Computed values

Formula; Symmetry; System; Method; Remark; Result; observed
ZrIr2; Cmmm; -; GGA-PBEsol; -; cell volume per atom 15.9 Å3/atom; ZrIr2 (Fd-3m): volume = 16.61 Å³/atom (diffraction)
CuAl7; C2/m, no. 12; -; r²SCAN; -; "unit-cell edge length a 9.660 angstrom; cell parameter along the b axis 5.592 angstrom; lattice parameter c 4.802 angstrom; density 3.426 g/cm³; mean NN distance 2.747 angstrom; angle β between the conventional lattice vectors a and c 109.4 °"; -
C49 ZrSi2; -; 3 GPa; GGA-PBEsol; -; minimum optical phonon frequency ω_min at the Γ point (imaginary modes negative) 164.0 1/cm; -
LaCuSi; P6_3/mmc, no. 194; keeping the LaZnSi lattice; MVS; -; theoretical energy gap 0.00 eV; -
CoAsO4; C2/m, no. 12; -; MGGAC; doubtful; directional harmonic mean hole mass ⟨1/mh*⟩⁻¹ 3.656 m₀; -
FeAu2Cu; P4/mmm; -; GGA-PBEsol; -; enthalpy of formation 0.06 eV/atom; -
Y3NiIn2Al3; P-62m; -; HSE; doubtful: it includes the strain energy of another functional's geometry; enthalpy of formation -0.63 eV/atom; -
Ta3VCr8; P-4m2; -; DFT-LDA; doubtful: it includes the strain energy of another functional's geometry; enthalpy of formation -0.04 eV/atom; -
ScAl2N3; I-4m2, no. 119; uniaxial strain ε = +2% along [001]; BEEF-vdW; -; "strain energy Es 2.115 meV atom⁻¹; uniaxial stress (+ tensile, − compressive) 2.995 GPa"; -
TiRuNiAl; F-43m, no. 216; keeping the HfRuNiAl lattice; DFT-LDA; -; total magnetic moment per atom 0.00 μB/atom; -
CuZn2GaTe4; I-42m; -1.6% biaxial strain in the (100) plane; GGA-PBEsol; -; cell volume per atom 26.9 Å3/atom; -
TaZrWMo; P4mm, no. 99; -; GGA-PBEsol; -; room-temperature resistivity 14.0 uOhm cm; -